With WC, we obtain for zircon-type YAsO4 in I41/amd an atomic volume of 13.2 A^3/atom. When it is measured, the volume is 12.40 Å³/atom (diffraction). Calculations on the (11-20) AsHgSb surface in P3m1 (9.9 Å film) with DFT (PBEsol) yield a surface formation energy of 0.41 J m-2. Calculations on Cd5SSeTe3 in Cm with hybrid DFT (HSE06) yield a unit-cell edge length a of 23.37 Å, a unit cell dimension b of 4.482 Å, a cell parameter along the c axis of 6.310 Å, a density ρ of 5.510 g/cm3, an average nearest-neighbor distance of 2.691 Å and an angle between the a and c axes of the conventional cell of 105.6 degrees. Calculations on neutral antisite Pd on the Hf sublattice in AuHfPd2 in P4/mmm (32-atom cell) with DFT (r2SCAN) yield a DOS within ~0.4 eV of E_F of 0.314 states/eV per atom. With r2SCAN+rVV10+SOC, we obtain for neutral antisite Ag on the Au sublattice in Ag2AuSn in P4/mmm (32-atom cell) a DOS within ~0.4 eV of E_F of 0.294 states/eV per atom. With DFT (PBEsol), we obtain for the (11-20) surface of CoNiCu2 in P3m1 (6.2 Å film) a theoretical energy band gap of 0.00 eV. With hybrid DFT (HSE06), we obtain for the (001) Ba2CoN2 surface in I4/mmm (12.7 Å film) a net magnetic moment μ of 0.20 μB/atom. Calculations on the (10-10) surface of Hf3Pd2In3 in P-62m (12.9 Å film) with TASK yield a DOS within ~0.2 eV of E_F of 0.569 states/eV per atom. With r2SCAN+rVV10, we obtain for the (100) Cu2GeS2Te surface in Imm2 (7.8 Å film) a theoretical smallest direct gap of 0.451 eV. With DFT (r2SCAN), we obtain for a S-for-Se substitution (site 1 of 3) in As3Sc8Se4 in C2/m (25% S) a unit-cell edge length a of 10.75 Å, a unit cell dimension b of 10.76 Å, a cell parameter along the c axis of 7.586 Å, an average bond length at the dopant site (6 nearest neighbors) of 2.680 Å and a relative change in volume per atom of -1.918 %. Calculations on a Mo-for-Ru substitution (site 5 of 5) in Ir2Ni3Ru5 in P3m1 (6.67% Mo) with DFT (r2SCAN) yield a DOS within ~0.4 eV of E_F of 0.971 states/eV per atom, a spin polarization near the Fermi level of -26.88 %, a total spin magnetic moment of the cell of 6.516 μB and a maximum local spin moment of 0.806 μB. With hybrid DFT (HSE06), we obtain for a Sn-for-Hg substitution in stannite-type Cu2GeHgS4 (1 in 4) a theoretical largest gap near E_F of 0.348 eV and a theoretical energy of the lowest unoccupied state relative to the highest occupied state of 0.348 eV. Experimentally, undoped Cu2GeHgS4 (high-temperature orthorhombic, Pmn21) has a band gap of 1.6 eV. Calculations on Mo8Si6TaV in C2 with DFT (r2SCAN) yield a DOS within ~0.4 eV of E_F of 0.600 states/eV per atom. Calculations on a film, in (110) orientation, of InPtZn (about 11 Å thick, with Ga for the outermost In) with hybrid DFT (HSE06) (remark: doubtful) yield a DOS within ~0.2 eV of E_F of 0.389 states/eV per atom. With DFT (PBEsol), we obtain for the (010) CuPd4Sn surface in C2/m (12.9 Å film) (remark: doubtful) a DOS within ~0.2 eV of E_F of 0.421 states/eV per atom. Calculations on GaIn4N5 in Imm2 with DFT (r2SCAN) yield an atomic volume of 14.7 A^3/atom.